formula, space group, theory, Reuss bulk modulus at 300 K by PBEsol [GPa], measured
NaPd3H, Pm-3m, "PBEsol, Reuss's bound at 300 K", 109, -
PaPtSn, F-43m, "PBEsol, Reuss's bound at 300 K", 129.1, -
Ti2BN, Cmcm, "PBEsol, Reuss's bound at 300 K", 234, -
CaPd2As2, I4/mmm, "PBEsol, Reuss's bound at 300 K", 92, -
Ti5CuSb3, P63/mcm, "PBEsol, Reuss's bound at 300 K", 126.1, -
TaNb4Sb2Te2, C2/m, "PBEsol, Reuss's bound at 300 K", 101.5, -
Tl3BiTe3, R3c, "PBEsol, Reuss's bound at 300 K", 25.9, -
PmAlSi, I41md, "PBEsol, Reuss's bound at 300 K", 87, -
CeCo12B6, R-3m, "PBEsol, Reuss's bound at 300 K", 228.1, -
Mg2Zn2Mo5N9, R3m, "PBEsol, Reuss's bound at 300 K", 259.4, -
TbTl9, Cmmm, "PBEsol, Reuss's bound at 300 K", 35, -
half-Heusler TaFeSb, F-43m, "PBEsol, Reuss's bound at 300 K", 187, -
NdGaSb2, C2221, "PBEsol, Reuss's bound at 300 K", 63.4, -
Cu2ZnGa, P-3m1, "PBEsol, Reuss's bound at 300 K", 114.1, -
K4BaP2, R3m, "PBEsol, Reuss's bound at 300 K", 18, -
TiP2S6, Fdd2, "PBEsol, Reuss's bound at 300 K", 8.2, -
wurtzite AlP, P63mc, "PBEsol, Reuss's bound at 300 K", 85, AlP (F-43m): bulk modulus = 95 GPa
half-Heusler LiGaSn, -, "PBEsol, Reuss's bound at 300 K", 39.6, -
La3AlO, Pm-3m, "PBEsol, Reuss's bound at 300 K", 71, -
BaNb2O6, P-3, "PBEsol, Reuss's bound at 300 K", 77, -
Ca4Sb3, I-43d, "PBEsol, Reuss's bound at 300 K", 39.1, -
HgPb5Bi2, Pmmm, "PBEsol, Reuss's bound at 300 K", 43.7, -
Tb2HgTl3, Cmmm, "PBEsol, Reuss's bound at 300 K", 56.1, -
Zr3O, R-3c, "PBEsol, Reuss's bound at 300 K", 139, -
Ni3HgN, Pm-3m, "PBEsol, Reuss's bound at 300 K", 206, -
ThTiO4, I41/amd, "PBEsol, Reuss's bound at 300 K", 158, -
Tm4IrHg2Cd, P4/mmm, "PBEsol, Reuss's bound at 300 K", 87.5, -
EuNbN2, R-3m, "PBEsol, Reuss's bound at 300 K", 209, -
rock-salt ScAs, Fm-3m, "PBEsol, Reuss's bound at 300 K", 89, -
YPdP, P63/mmc, "PBEsol, Reuss's bound at 300 K", 115.2, -
MoP, P-6m2, "PBEsol, Reuss's bound at 300 K", 227, "bulk modulus = 213 GPa (WC-type hexagonal, powder, 300 K, high-pressure synchrotron XRD)"
rock-salt NbC, Fm-3m, "PBEsol, Reuss's bound at 300 K", 310, bulk modulus = 296 GPa